Within TASK, C7H3F2As in P21/m, No. 11 is found to have a calculated smallest direct gap of 3.107 eV.
zinc hafnium lead oxide (Zn2HfPbO6) in R3, No. 146 (at the lattice parameters of Zn2HfSnO6) was studied in DFT (r2SCAN), where its calculated band gap equals 1.62 eV.
Within hybrid DFT (HSE06), aluminum gallium selenide (AlGaSe3) in Pmm2, No. 25 is found to have a calculated band gap of 1.87 eV.
Within DFT-PBEsol, AlInAuCuTe4 in I-4, No. 82 ((110) biaxial strain, ε = +1.6%) is found to have a volume of 30.1 Å³ per atom.
Cs4KCuO2S in P4/mmm was studied in DFT (r2SCAN), where its elastic constant C33 equals 55.72 GPa, its elastic constant C44 equals 5.38 GPa, its Poisson's ratio (Hill average) equals 0.336, its longitudinal speed of sound in a polycrystal equals 3.010 km/s, its transverse speed of sound in a polycrystal equals 1.497 km/s and its elastic Debye temperature equals 154.6 K.
Within SOGGA, barium iron oxide (Ba2FeO5) in I4mm, No. 107 (ferromagnetic alignment) is found to have a spin polarisation near the Fermi level of 60.60 % and a largest spin moment on one atom of 1.567 μB.
GaTi2C MAX phase in P63/mmc, No. 194 ((11-20) biaxial strain, ε = +3%) was studied in DFT-PBEsol, where its volume equals 14.0 Å³ per atom.
Within DFT-PBEsol, fluorite-type Al2Pt in Fm-3m, No. 225 (+1% uniaxial strain parallel to [111]) is found to have a volume of 17.1 Å³ per atom. Measurements on unstrained Al2Pt (Fm-3m) find a volume of 17.20 Å³/atom (diffraction).